Calculated properties

AcNiAl [P-62m], (21-30) surface, no spin
functional: r²SCAN
surface energy: 1.01 J/m²

cotunnite (PbCl₂) [No. 62]
functional: r2SCAN+rVV10
density: 5.89 g/cm³
energy above competing phases: 16 meV/atom
cohesive energy: 3.36 eV/atom
experiment: density 5.85 g/cm³ (293 K), cohesive energy 2.74 eV per atom (heats of formation)

Ni₅Al₃Si₇ [No. 5]
functional: BEEF-vdW
magnetic moment: 0.00 μB per atom

Ba2PtAg [P21/m]
functional: r²SCAN
magnetic moment: 0.00 μB per atom

Ho₂NiSb₂ [No. 115]
functional: r²SCAN
density: 8.65 g/cm³
energy above competing phases: 28 meV/atom
states at Fermi level: 0.15 per eV per atom

Sr2BeBr6 [C2]
functional: r2SCAN+rVV10
magnetic moment: 0.00 μB per atom

Na₃VO₄ [No. 121]
functional: r²SCAN
formation energy: -2.29 eV per atom
experiment: Na3VO4 (phase not stated): formation enthalpy -420.2 kcal/mol (298 K)

In(SO₄)(OH) [No. 9]
functional: r²SCAN
magnetic moment: 0.00 μB per atom

PbSb2O6-type SrSb₂O₆
functional: r2SCAN+rVV10
volume: 14.3 Å³ per atom
experiment: volume 14.35 Å³/atom (294 K, diffraction)

4H-SiC with aluminum doping of 10^18.3 cm⁻³ for a growth temperature of 1600 °C and an anion share of 1
functional: HSE06 defect energies in mass action
log10 of the holes per cm³: 17.26
log10 of the compensating charge per cm³: 12.55
supersaturation: -0.826 eV

LaNiSi [P4/nmm], (001) surface, no spin
functional: r2SCAN+rVV10
surface energy: 0.58 J/m²

Ti₇N₈ [No. 225], compare: mixture
functional: BEEF-vdW against the same mixture
energy in BEEF-vdW above the mixture of its competing phases: 16 meV per atom

CaPdPtSi₂(100) surface [No. 107]
functional: r²SCAN
work function: 4.22 eV

fergusonite-type NdTaO₄
functional: HSE06
remark: 4f levels left out
calculated least direct gap: 6.00 eV

CsPt₄Al₄ [No. 87]
functional: r²SCAN
volume: 20.3 Å³ per atom

rutile PtO₂ [No. 136]
functional: r²SCAN
magnetic moment: 0.00 μB per atom